In experiments on Na2S (Fm-3m), the volume is 23.39 Å³/atom (diffraction). With PBE0, we obtain for antifluorite Na2S in Fm-3m a volume of 23.1 Å3/atom.

As measured, RuSc (Pm-3m) has a volume of 16.43 Å³/atom (diffraction). With PBEsol, we obtain for B2 RuSc a volume of 15.9 Å3/atom.

As measured, PrAs (Fm-3m) has a volume of 26.96 Å³/atom (diffraction). Calculations on PrAs in #225 with MS2 yield a volume of 27.4 Å3/atom.

Experimentally, Cs3Cu2I5 (Pnma) has a volume of 42.61 Å³/atom (diffraction). With revTPSS, we obtain for Cs3Cu2I5 in Pnma (remark: it relaxed far from the starting structure) a volume of 43.8 Å3/atom.

In experiments on MnSe2 (Pa-3), the volume is 22.02 Å³/atom (diffraction). Calculations on pyrite-type MnSe2 in #205 with MS2 yield a volume of 21.4 Å3/atom.

Experiment gives Ta (Im-3m) a volume of 18.01 Å³/atom (diffraction). Calculations on alpha-Ta with PBEsol, at 300 K with vibrations, on the crystal relaxed again in that yield a volume of 17.8 Å3/atom.

With revPBE, we obtain for pyrochlore La2Hf2O7 in Fd-3m a volume of 14.7 Å3/atom.

Measurements on LuCd4O(BO3)3 (Cm) find a volume of 11.77 Å³/atom (293 K, diffraction). With AM05, we obtain for LuCd4O(BO3)3 in Cm a volume of 11.7 Å3/atom.

With PBEsol, we obtain for Ba3Sr2Ti5O15 in C2/m a volume of 12.2 Å3/atom.

Calculations on Hf3Si2 in #127 with PET-OMATPES (a learned potential that was trained on r²SCAN), at its own relaxed structure and not DFT's yield a volume of 17.9 Å3/atom.

In the lab, AgF (Fm-3m) shows a volume of 14.89 Å³/atom (diffraction). Calculations on rock-salt AgF in #225 with r²SCAN+D4 yield a volume of 14.7 Å3/atom.

In experiments on PbCO3 (Pnma), the volume is 13.50 Å³/atom (diffraction). Calculations on cerussite (PbCO3) with r²SCAN+D3 yield a volume of 13.3 Å3/atom.

Experimentally, Ti2La2O7 (P21) has a volume of 12.65 Å³/atom (diffraction). Calculations on monoclinic Ti2La2O7 with BLYP yield a volume of 13.6 Å3/atom.

Measurements on Nb2Mg4O9 (P-3c1) find a volume of 10.79 Å³/atom (diffraction). Calculations on corundum-type Nb2Mg4O9 with PBE0 yield a volume of 10.7 Å3/atom.

Experiment gives RuP4 (P-1) a volume of 15.44 Å³/atom (diffraction). With HSE06, we obtain for beta-RuP4 in #2 a volume of 15.4 Å3/atom.

Calculations on Pd2HfGa in Fm-3m with PBE+D3 yield a volume of 16.1 Å3/atom.